crystal & space group & system & functional & remark & result & measured \\
\hline
Ni4Cu5Sn3 & P3m1 & +0.5% biaxial strain in the (11-20) plane & HSE & - & electronic density of states near the Fermi level (within about 0.4 eV) 0.328 states/eV per atom; E(ε) − E(0) 0.472 meV/atom; mean biaxial stress (tension positive) 1.107 GPa & - \\
ZrSi$_{2}$GeO$_{8}$ & #8 & - & DFT-LDA & doubtful: it includes the strain energy of another functional's geometry & enthalpy of formation -2.78 eV/atom & - \\
YGeNO$_{2}$ & #74 & - & TM & - & m$_{h}$* (harmonic average over directions) 0.747 m_e & - \\
Ti$_{8}$Si$_{2}$C$_{3}$N & #8 & +3% shear deformation between [001] and [010] & r²SCAN & - & electronic density of states near the Fermi level (within about 0.4 eV) 0.442 states/eV per atom; E(ε) − E(0) 5.375 meV/atom; shearing stress 4.593 GPa & - \\
ZnTe (zinc telluride) & #181 & - & HSE & - & computed bandgap 1.29 eV & ZnTe (F-43m): band gap 2.26 eV (298 K) \\
C$_{2}$H$_{6}$Zn & #14 & - & rMGGAC & doubtful & electron effective mass m* 1.12 m_e & - \\
S & P21/c & -1.2% uniaxial strain along [001] & r2SCAN+D3(BJ) & - & average volume per atom 25.0 Å^3/atom & unstrained S (Fddd): volume 25.76 Å³/atom (298 K, diffraction) \\
VIr$_{4}$Ni$_{3}$ & #139 & - & GGA-PBEsol & - & enthalpy of formation -0.17 eV/atom & - \\
Cd$_{2}$Zn$_{3}$Se$_{5}$ & #119 & - & GGA-PBEsol & - & average volume per atom 24.5 Å^3/atom & - \\
Li$_{2}$MnGeSe$_{4}$ & #121 & spin spiral, turn angle 120° & HSE & - & net magnetization 0.00 μB/atom & - \\
orthorhombic lithium aluminum diselenide & Aem2, no. 39 & - & TASK & - & strong-absorption edge at α = 10 × 10⁴ cm⁻¹ 5.180 eV; reflectivity at 589 nm 12.00 %; n(589 nm) 2.060; k at 589 nm 0.000; n(193 nm) 2.887; k at 193 nm 0.944 & - \\
PbGeSi$_{4}$N$_{8}$ & #82 & - & r²SCAN & - & electron effective mass m* 0.43 m_e & - \\
MgAg$_{2}$TeSe$_{4}$ & #74 & biaxially strained by +0.5% in the (010) plane & SevenNet-0 (machine-learned potential) & - & average volume per atom 23.3 Å^3/atom & - \\
MnPd$_{4}$Au & #2 & - & HSE03 & - & net magnetization 0.00 μB/atom & - \\
TiCuB & #166 & - & PET-OMat-S (machine-learned potential) & without LO-TO splitting & highest phonon wavenumber at q = 0 (without LO–TO splitting) 956 cm^-1 & - \\
Mg$_{4}$PdAg$_{2}$ & #166 & - & PET-OMat-S (machine-learned potential) & - & softest optical mode frequency at q = 0 (negative if unstable) 66.54 cm^-1 & - \\